First-principles data

EuFe<sub>6</sub>Ge<sub>4</sub>Si<sub>2</sub> (Cmcm) was studied in PBE+U, where its largest spin moment on one atom equals 6.710 μB. NbMoTiVSi<sub>4</sub> (Pmm2) (+1.2% (010) biaxial strain) was studied in PBEsol, where its density of states within about 0.2 eV of the Fermi level equals 0.571 states/eV per atom, its energy relative to the unstrained cell equals 2.562 meV/atom and its mean in-plane stress, positive in tension equals 2.322 GPa. Within AM05, a sheet of SnCdSSe (remark: doubtful) is found to have an electron affinity of 3.5 eV. barium boride (BaB<sub>6</sub>) (Pm-3m) (+3% (111) biaxial strain, out-of-plane dimension fixed) was studied in PBE (remark: doubtful: the gap is so narrow that the bands may be crossed or inverted), where its calculated smallest direct gap equals 0.028 eV. Within PBEsol, Fe2Mo2NbSc (Imm2) (ε_[010] = -1%, uniaxial) is found to have a calculated band gap of 0.0 eV. Within LDA, In3Ga3S2Se4 (Cm) (-3% uniaxial strain along [100]) is found to have an energy relative to the unstrained cell of 2.596 meV/atom and a uniaxial stress, positive in tension of -1.190 GPa. Within WC, Hf3ZrO8 (P-42m) (-1.2% biaxial strain in the (001) plane) is found to have a calculated smallest direct gap of 4.527 eV. In experiments on unstrained AgBiS2 (phase not stated), the optical gap is 0.9 eV (reflectivity). Within r²SCAN, AgBiS2 (R-3m) (+3.6% uniaxial strain along [11-20]) is found to have a calculated band gap of 0.4 eV. Within PET-OMat-S (machine-learned potential), WHfSi<sub>2</sub>O<sub>8</sub> (Imm2) (+2% (001) biaxial strain) is found to have a volume of 11 Å³ per atom. Within GW (G0W0 from PBEsol), B<sub>6</sub>N<sub>5</sub>P (R3) (-3.6% (0001) biaxial strain, out-of-plane dimension fixed) is found to have a calculated smallest direct gap of 4.655 eV. hcp metallic silver (P6<sub>3</sub>/mmc) was studied in SCAN (remark: without LO-TO splitting), where its highest zone-center phonon equals 187 cm⁻¹. phosphorus(III) oxide (P<sub>2</sub>O<sub>3</sub>) (Fd-3m) was studied in rev-vdW-DF2 (remark: doubtful), where its hole mass (harmonic mean over directions) equals 4.331 m_e. Within PBEsol, ordered In<sub>0.5</sub>Ga<sub>0.25</sub>Al<sub>0.25</sub>Sb (R3m) (remark: without LO-TO splitting) is found to have a highest zone-center phonon of 310 cm⁻¹. When ZnGeN2 (Pna21) is measured, the volume is 11.40 Å³/atom (diffraction). orthorhombic ZnGeN2 (Pna21) was studied in LDA, where its volume equals 11 Å³ per atom. ordered PtPdGe<sub>0.5</sub>Si<sub>1.5</sub> (Pm) (-0.5% (001) biaxial strain) was studied in PET-OMAD-S (machine-learned potential), where its volume equals 15 Å³ per atom. Within PET-OMat-S (machine-learned potential), MnZnTe<sub>2</sub> (P-4m2) (remark: not the ground state) is found to have a volume of 31 Å³ per atom. FeCo<sub>9</sub> (P-6m2) (under uniaxial strain of +1.5% in the [1-100] direction) was studied in PBE, where its magnetic moment equals 1.7 μB per atom. Within PBE+D3(BJ), ordered H<sub>2</sub>Mg<sub>0.5</sub>Zn<sub>0.5</sub>O<sub>2</sub> (C2/m) (lattice parameters set to H<sub>4</sub>MgCdO<sub>4</sub> values) (remark: without LO-TO splitting) is found to have a highest zone-center phonon of 3710 cm⁻¹. ZrIr<sub>4</sub>Hg (F-43m) was studied in PBE (remark: doubtful: it includes the strain energy of another functional's geometry), where its formation energy equals -0.1 eV per atom. Within MACE-MPA-0 (machine-learned potential), a sheet of ordered InTe<sub>0.5</sub>Se<sub>0.5</sub> (+2% in-plane biaxial strain) is found to have an energy relative to the unstrained cell of 4.490 meV/atom and a mean in-plane stress, positive in tension of 0.578 N/m. Within SCAN, RuCoNi<sub>2</sub>Si<sub>8</sub> (P2/m) is found to have a density of states within about 0.4 eV of the Fermi level of 0.271 states/eV per atom. Within PBEsol, Fe2Pt3PdNi2 (Pmm2) (-2.4% uniaxial strain along [001]) is found to have a lattice constant a of 3.763 Å, a lattice constant b of 3.814 Å, a lattice constant c of 7.271 Å, a density of 14.65 g/cm³, a mean distance to the nearest neighbour of 2.573 Å and a shortest distance from Pd to its first shell of neighbours of 2.587 Å. Within MACE-MPA-0 (machine-learned potential), Co<sub>3</sub>Cu<sub>4</sub>Pt (P3m1) (+2.4% (0001) biaxial strain) is found to have a volume of 13 Å³ per atom. Within rev-vdW-DF2, RuPtP<sub>2</sub>F<sub>2</sub> (P3m1) (at 1.5 GPa) is found to have a volume of 16 Å³ per atom.